DFT results

YGaN2 in P-4m2, -2% biaxial strain in the (001) plane | GGA-PBEsol | hole mass (harmonic mean over directions): 1.319 m_e | shear modulus (Hill average): 26.12 GPa | Young's modulus (Hill average): 73.96 GPa | elastic constant C11: 245.6 GPa | elastic constant C12: 63.65 GPa
rock-salt NaBr in Fm$\bar{3}$m, at 1.5 GPa | GW (G0W0 from PBE) | theoretical band gap: 6.77 eV [measured: NaBr (NaCl structure, Fm-3m) at ambient pressure: band gap 7.5 eV (approximate value)]
epsilon-FeSi in P213, at 16 GPa | GGA-PBEsol | shear modulus (Hill average): 182.3 GPa | Young's modulus (Hill average): 458.1 GPa | elastic constant C11: 542.0 GPa | elastic constant C12: 198.7 GPa | elastic constant C44: 189.8 GPa | Poisson's ratio (Hill average): 0.256 [measured: FeSi (P213) at ambient pressure: shear modulus 116.5 GPa (ultrasonic interferometry with synchrotron X-rays), Young's modulus 310 GPa, C11 316.7 GPa (single crystal, 300 K), C12 105.8 GPa (single crystal, 6.5 K, ultrasonic pulse-echo), C44 139.2 GPa (single crystal, 6.5 K, ultrasonic pulse-echo)]
wurtzite SiC, +3% biaxial strain in the (10-10) plane | GGA-PBE | volume: 11.0 Å³/atom [measured: unstrained SiC (P63mc): volume 10.34 Å³/atom (diffraction)]
rock-salt LaSe in Fm-3m, +0.5% biaxial strain in the (001) plane | r²SCAN | density of states within about 0.2 eV of the Fermi level: 0.572 states/eV per atom | mean Fermi velocity: 7.179 10⁵ m/s | Drude plasma energy (mean over directions): 5.628 eV | Drude plasma energy (in the basal plane): 5.596 eV | Drude plasma energy (along c): 5.691 eV | resistivity times mean free path, ρλ (mean over directions): 11.86 10⁻¹⁶ Ω m²
Al$_{3}$NP$_{2}$ in P3m1 | GGA-PBEsol | bulk modulus: 102 GPa
Nowotny–Juza LiZnP, -2.25% uniaxial strain along [111], other dimensions held | GGA-PBEsol | mean distance to the nearest neighbour: 2.418 Å | shortest distance from Zn to its first shell of neighbours: 2.414 Å | longest distance from Zn to its first shell of neighbours: 2.453 Å
alpha-MoB$_{2}$, at 10 GPa | GGA-PBEsol | bulk modulus: 360 GPa [measured: MoB2 (P6/mmm): bulk modulus 317 GPa (powder, synchrotron XRD in a diamond anvil cell to 32.1 GPa)]
Sr$_{3}$Ga$_{3}$SiGe$_{2}$H$_{3}$ in R3 | GGA-PBE | formation energy: -0.45 eV/atom
Bi$_{2}$O$_{2}$Se in I4/mmm | GGA-PBEsol (remark: without LO-TO splitting) | highest zone-center phonon: 434 cm-1
fcc Au | GGA-PBEsol | volume: 17.0 Å³/atom [measured: volume 16.88 Å³/atom (293 K, diffraction)]
TaVMoC$_{2}$ in R3m | GGA-PBEsol | lowest optical phonon at the zone centre (negative if imaginary): 113.1 cm⁻¹ | resistivity from phonons at 300 K (in the basal plane): 35.43 μΩ cm | resistivity from phonons at 300 K (along c): 25.66 μΩ cm | electron-phonon coupling constant λ: 0.894 | electrons' mean free path at 300 K: 2.801 nm
B3 BeTe, at 0.5 GPa | GGA-PBEsol (remark: without LO-TO splitting) | highest zone-center phonon: 477 cm-1 [measured: BeTe (F-43m): highest zone-centre phonon 461 cm⁻¹ (film, Raman scattering)]
B1 NbC, at 4 GPa | DFT-LDA | density of states within about 0.2 eV of the Fermi level: 0.357 states/eV per atom | mean Fermi velocity: 8.245 10⁵ m/s
elpasolite Cs$_{2}$NaBiCl$_{6}$ | HSE06@PBE | theoretical smallest direct gap: 4.841 eV
SnAs in I4mm | GGA-PBEsol | resistivity times mean free path, ρλ (in the basal plane): 9.480 10⁻¹⁶ Ω m² | resistivity times mean free path, ρλ (along c): 48.22 10⁻¹⁶ Ω m²
AlSb in F-43m, at 4 GPa | GGA-PBEsol | lattice constant a: 6.024 Å | density: 4.519 g/cm³ | mean distance to the nearest neighbour: 2.609 Å | shortest distance from Al to its first shell of neighbours: 2.609 Å | longest distance from Al to its first shell of neighbours: 2.609 Å | change in volume: -6.256 % [measured: AlSb (F-43m) at ambient pressure: density 4.26 g/cm³ (300 K); AlSb (zincblende, F-43m) at ambient pressure: a = 6.136 Å (298 K)]
ScY$_{2}$AlN$_{4}$ in Cmmm | GGA-PBEsol | density: 5.116 g/cm³ | mean distance to the nearest neighbour: 2.222 Å | lattice constant a: 6.504 Å | lattice constant b: 9.400 Å | lattice constant c: 3.247 Å | mean distance from the Y site to its 6 nearest neighbours: 2.320 Å
B2AsSb in R3m, +1.5% uniaxial strain along [0001] | PET-OMat-S+D3(BJ) (machine-learned potential) | volume: 15.9 Å³/atom
InAl$_{2}$N$_{3}$ in I$\bar{4}$m2 | DFT-LDA | formation energy: -1.19 eV/atom
CsCl-type TiRu | GGA-PBEsol | highest zone-centre vibration of the computed cell: 277.2 cm⁻¹ | Poisson's ratio (Hill average): 0.286 | longitudinal speed of sound in a polycrystal: 6.674 km/s | transverse speed of sound in a polycrystal: 3.651 km/s | elastic Debye temperature: 501.5 K
AlBP$_{2}$ in R3m, -0.8% uniaxial strain along [0001] | GGA-PBEsol | transverse speed of sound in a polycrystal: 5.227 km/s | elastic Debye temperature: 688.1 K
NaCl-type ScS, at 8 GPa | GGA-PBEsol | lattice constant a: 5.039 Å | density: 3.998 g/cm³ | mean distance to the nearest neighbour: 2.520 Å | shortest distance from S to its first shell of neighbours: 2.520 Å | longest distance from S to its first shell of neighbours: 2.520 Å | change in volume: -6.122 % [measured: ScS (NaCl type, Fm-3m) at ambient pressure: a = 5.192 Å, density 3.66 g/cm³ (298 K)]
W$_{4}$Nb in R$\bar{3}$m | PET-OMAD-S (machine-learned potential) | elastic constant C44: 103.8 GPa | Poisson's ratio (Hill average): 0.328 | longitudinal speed of sound in a polycrystal: 4.844 km/s | transverse speed of sound in a polycrystal: 2.453 km/s | elastic Debye temperature: 324.7 K